Calculated properties

Within HSE06, PbNiF6 (R-3) is found to have a net spin moment of 0.00 μB/atom. Hf4C3O (Cmmm) was studied in r2SCAN, where its theoretical density equals 12.96 g/cm³, its formation energy with respect to competing phases equals 24 meV/atom and its density of states at the Fermi level equals 0.20 per eV per atom. Within r²SCAN+rVV10, Hf3TlC2 (P63/mmc) is found to have a B_0 of 165 GPa. Within r2SCAN, CaGe4O9 (P321) is found to have a weighted surface energy of the Wulff shape of 0.793 J m-2, a percentage of total facet area from the dominant form in the equilibrium morphology of 84 %, a flatness of the Wulff construction of 1.37, an elongation of the equilibrium crystal shape of 1, an equilibrium morphology sphericity of 0.90 and an energy of formation for a particle 5 nanometres in size of -1.950 eV per atom. Within r2SCAN, Cs3ScSe3 (P21/c) is found to have a net spin moment of 0.00 μB/atom. Within r2SCAN, the (110) Hf4TaOs5 surface (P4/mmm) is found to have an E_surf of 2.57 J m-2. Within r²SCAN+rVV10, Y4CoTe (P2_1/m) is found to have a specific surface energy of the easiest face in its most favourable termination of 0.85 J m-2. Within r2SCAN, BaZnBiAs (I4/mmm) is found to have a B_0 of 44 GPa. Ba4NiRe2O12 (R3m) was studied in r2SCAN, where its ΔE_f equals -2.45 eV per atom. La10Sn4O3 (I4/mmm) was studied in r²SCAN+rVV10, where its theoretical density equals 6.89 g/cm³, its formation energy with respect to competing phases equals 24 meV/atom, its cohesive energy of the solid equals 5.43 eV per atom and its density of states at the Fermi level equals 0.85 per eV per atom. NbBO4 (I4_1/amd) was studied in PBEsol, where its calculated band-gap energy equals 2.75 eV. Within r2SCAN, CuPt-ordered InGaP2 (R3m) is found to have a ΔE_f of -0.41 eV per atom. The (0001) surface of WOs3 (P63/mmc) was studied in RPBE, where its RPBE E_ads(N2, molecular) equals -0.29 eV. Within r²SCAN+rVV10, the (100) surface of NaSCN (Pnma) is found to have an E_surf of 0.25 J m-2. The (20-1) surface of Y4Co4Ga (C2/m) was studied in r2SCAN, where its E_vac − E_F equals 3.42 eV. Ca10Si3O12(SO4)3F2 (P-6) was studied in r2SCAN, where its cell volume per atom equals 12.6 A^3/atom. HfTi2As (Cmcm) was studied in r2SCAN, where its ΔE_f equals -0.77 eV per atom. Gd5MgAl4 (P4/mmm) was studied in r2SCAN, where its shear modulus equals 28 GPa and its Young's modulus equals 73 GPa. the (40-3) PdRu2Nb4Te12 surface (C2/m) was studied in r²SCAN+rVV10, where its E_surf equals 0.30 J m-2. MnW17Se36 (Amm2) was studied in HSE06+D3, where its cell volume per atom equals 19.2 A^3/atom. the (100) olivine-type Mg2SnS4 surface was studied in r2SCAN, where its E_surf equals 0.45 J m-2. Within the study of adsorption in HSE06 (starting from r²SCAN's structures), the (001) parkerite-type Rh3Bi2S2 surface is found to have a hybrid-DFT (HSE06) adsorption energy for *H of 0.27 eV, an E_ads of CO (HSE06) of -0.746 eV and a HSE06 adsorption energy of H relative to that of CO of 1.02 eV. Within r2SCAN, the (041) Er2Co2Sn surface (Cmmm) is found to have an E_vac − E_F of 3.66 eV. Within r2SCAN, Zr2GaSb3 (P-4m2) is found to have a shear modulus of 67 GPa and a Young's modulus of 164 GPa. Within the study of a defect (r²SCAN, against HSE06's band edges), a Li interstitial defect in Cu2HgSnSe2S2 (C2) is found to have an E_form (mid-gap Fermi level, growth conditions favoring the defect) of 0.47 eV and a formation energy of the interstitial with the Fermi level at midgap, referenced to the pure element of -1.51 eV. Pb2SiSe4 (P2_1/c) was studied in r2SCAN, where its cell volume per atom equals 29.9 A^3/atom. When Pb2SiSe4 (P21/c) is measured, the volume is 27.97 Å³/atom (diffraction). Within r²SCAN+rVV10, PbTb5Te4 (I4/m) is found to have a cell volume per atom of 29.5 A^3/atom. Y2HfCu4Ge4 (Imm2) was studied in r2SCAN, where its mean E_vac for a set of vacancies equals 1.02 eV. A He interstitial defect in cubic Ti2C was studied in r2SCAN, where its E_bind (single He interstitial) equals -2.13 eV, its volume occupied by a single inserted He atom equals 3.5 Å³ and its difference in total cell magnetic moment (with minus without one interstitial He atom) equals 0.00 μB. A neutral Se vacancy defect in SrCu2GeSe4 (P3_121) was studied in r2SCAN, where its vacancy-induced change in total magnetic moment equals 0.00 μB. Zn5SeS4 (I-4) was studied in r2SCAN, where its high-frequency dielectric constant ε_∞ (r2SCAN) equals 5.62. A Rh-for-Ga substitution in GaTaO4 (Pnc2) was studied in the study of a defect (r²SCAN, against HSE06's band edges), where its E_form (mid-gap Fermi level, growth conditions favoring the defect) equals 0.31 eV.